Computed values

* Hf2N2ClBr, isolated sheet: HSE (remark: doubtful) conduction band minimum below the vacuum level 4.1 eV
* Na2SiMoO6 (R-3): GGA-PBE (remark: doubtful) hole eff. mass (directional harmonic avg.) 1.706 mₑ
* CuBiO2 (P4mm): LDA (VWN) electronic DOS g(E_F) 0.189 states/eV per atom, ⟨v_F⟩ 5.203 10⁵ m/s
* wurtzite-derived orthorhombic zinc tin nitride (Pna2_1): WC (remark: doubtful: the gap is so narrow that the bands may be crossed or inverted) theoretical bandgap energy 0.0 eV
* ZnSnO2 (P4mm), at 6 GPa: rev-vdW-DF2 effective mass of electrons 0.43 mₑ
* ScAgO2 (R3m): GGA-PBE ΔE_f -2.2 eV atom⁻¹
* ordered Hf0.25Ti0.75Si (Pmmm), pressurized to 7.5 GPa: PET-OMat-S (machine-learned potential) atomic volume 15 Å3/atom
* BaSb2 (P2_1/m), uniaxial [001] strain of -2.4%: GGA-PBEsol unit-cell edge length a 5.244 Å, lattice constant b 4.408 Å, cell parameter along the c axis 8.931 Å, mass density 6.256 g/cm^3, average nearest-neighbor distance ⟨d_NN⟩ 3.109 Å, shortest Sb–X distance (X in the first shell) 2.897 Å
* ordered InP0.5As0.5 (R3m): GGA-PBEsol ΔE_f -0.2 eV atom⁻¹
* YInN2 (P3m1): PET-OMAD-S (machine-learned potential) (remark: without LO-TO splitting) maximum zone-center phonon frequency (no LO-TO splitting) 534 cm^-1
* B2 IrAl (Pm-3m): r²SCAN ⟨v_F⟩ 5.044 10⁵ m/s, melting temperature 2664 K [experiment: melting point = 2393 K (phase-diagram study by thermal analysis)]
* rhombohedral BiAlO3 (R3c), pressurized to 2.5 GPa: HSE theoretical bandgap energy 4.0 eV
* PtCo2GaAl2 (Cmmm): GGA-PBE electronic DOS g(E_F) 0.334 states/eV per atom
* rhombohedral elemental antimony (R-3m), pressurized to 1.5 GPa: SevenNet-l3i5 (machine-learned potential) lowest optical-branch frequency at the BZ center (negative for an imaginary mode) 93.98 cm^-1
* ordered CoGe0.5Si0.5 (P2_1), applied [001]–[010] shear of +1.5%: LDA strain energy E_s 0.889 meV per atom, shear stress σ_s 1.719 GPa
* Sc2InN3 (C2/m), -0.8% (001) biaxial strain: LDA unit-cell edge length a 10.42 Å, lattice constant b 3.150 Å, cell parameter along the c axis 9.043 Å, mass density 6.118 g/cm^3, average nearest-neighbor distance ⟨d_NN⟩ 2.189 Å, shortest Sc–X distance (X in the first shell) 2.159 Å
* In6AsSb5 (P3m1): SevenNet-0 (machine-learned potential) atomic volume 35 Å3/atom
* CZGeSe (I-4), -2.25% (001) biaxial strain: GGA-PBEsol unit-cell edge length a 5.446 Å, cell parameter along the c axis 11.38 Å, mass density 5.713 g/cm^3, average nearest-neighbor distance ⟨d_NN⟩ 2.380 Å, shortest Se–X distance (X in the first shell) 2.365 Å, longest Se–X distance (X = first-shell neighbor) 2.427 Å [experiment: unstrained Cu2ZnGeSe4 (tetragonal): density = 5.5 g/cm³; unstrained Cu2ZnGeSe4 (I-4): a = 5.61 Å (X-ray diffraction)]
* Ba3ZrTi2O9 (Pmm2), uniaxial [010] strain of -2.4%: B3LYP theoretical smallest valence-to-conduction band gap at the same k-point 4.419 eV
* NaLiMn4S8 (F-43m): MACE-MPA-0 (machine-learned potential) bulk modulus B_0 56 GPa
* Hg-1223 (HgBa2Ca2Cu3O8), -0.5% (001) biaxial strain: GGA-PBE (remark: doubtful: the average over energy may be far from the value at the Fermi level itself, and can even change the other way) mean density of states in a window of roughly ±0.4 eV centred on E_F 0.147 states/eV per atom
* ordered Sn0.2Si0.8C (I-4m2), applied [110]–[001] shear of +1.12%: GGA-PBE (remark: doubtful) hole eff. mass (directional harmonic avg.) 0.529 mₑ
* galena (PbS) (Fm-3m), +2.4% uniaxial strain along [001], other dimensions held: PET-MAD-S 1.6 (machine-learned potential) strain energy E_s 5.627 meV per atom, σ (uniaxial, tension positive) 2.693 GPa
* tetragonal lead(II) titanate, -1.6% (110) biaxial strain: LDA atomic volume 12 Å3/atom [experiment: unstrained PbTiO3 (P4mm): volume = 12.63 Å³/atom (diffraction)]